Compound, Space group, System, Method, Calculated energy gap [eV], expt.
KIn₄As₃Se₂, "P4̄m2, No. 115", -, r2SCAN+rVV10, 0.55, -
Hg2SnSiP4, I-4, -, DD-RSH-CAM with spin-orbit coupling, 1.10, -
Al2Te2S, Imm2, -, HSE, 3.11, -
Na₂S·5H₂O, "Cmcm, No. 63", -, r2SCAN+rVV10, 3.95, -
InGa₂Te₃, "C2/m, No. 12", -, r2SCAN+rVV10, 1.36, -
Sr₂Cu₂MgTiS₆, "P2₁/c, No. 14", -, HSE, 1.11, -
zirconium silicon sulfide (ZrSiS), "P4/nmm, No. 129", -, GGA-PBEsol, 0.00, "band gap 0 eV (tetragonal layered, metallic, no gap)"
Cu5AlS4, I-4, -, DD-RSH-CAM with spin-orbit coupling, 3.20, -
K2Cd3Te4, C2/c, -, r2SCAN+rVV10, 2.02, K2Cd3Te4 (phase not stated): band gap 2.26 eV
K₂Hf₉N₁₂, "C2/m, No. 12", -, r²SCAN, 0.00, -
CdZnBe₃S₅, "P2₁, No. 4", -, HSEsol, 4.38, -
NaAg2Mg2Ga3S8, P2, start: r²SCAN, GW (G0W0 from r2SCAN), 3.11, -
Ta₃W₁₂MoN₂₄, "Cm, No. 8", -, r²SCAN, 0.00, -
BaY2SiO3N2, I4cm, -, DD-r2SCANH with spin-orbit coupling, 4.52, -
CsKMg₂F₆, "Cmcm, No. 63", -, HSE, 8.54, -
MgMoN₂, "P6₃/mmc, No. 194", start: r²SCAN, GW (G0W0 from r2SCAN), 1.27, -
Sc₁₅N₁₇, "P4/nmm, No. 129", -, r2SCAN+rVV10, 0.23, -
MnRhTe, "F4̄3m, No. 216", -, r²SCAN, 0.00, -
AgCu₂AsS₄, "I4̄2m, No. 121", -, HSE, 1.46, -
Hg2InGa, I-42d, -, r2SCAN+rVV10, 0.00, -
CdTe, P6422, -, HSE, 0.92, "CdTe (zincblende, F-43m): band gap 1.43 eV (298 K)"
InGaTe₂, "Pnnm, No. 58", -, HSE, 1.41, -
bismuth(III) telluride (Bi₂Te₃), "R3̄m, No. 166", -, HSE, 1.14, "band gap 0.14 eV (298 K, indirect)"
BaPbO₂, "C2/c, No. 15", -, HSE, 2.65, -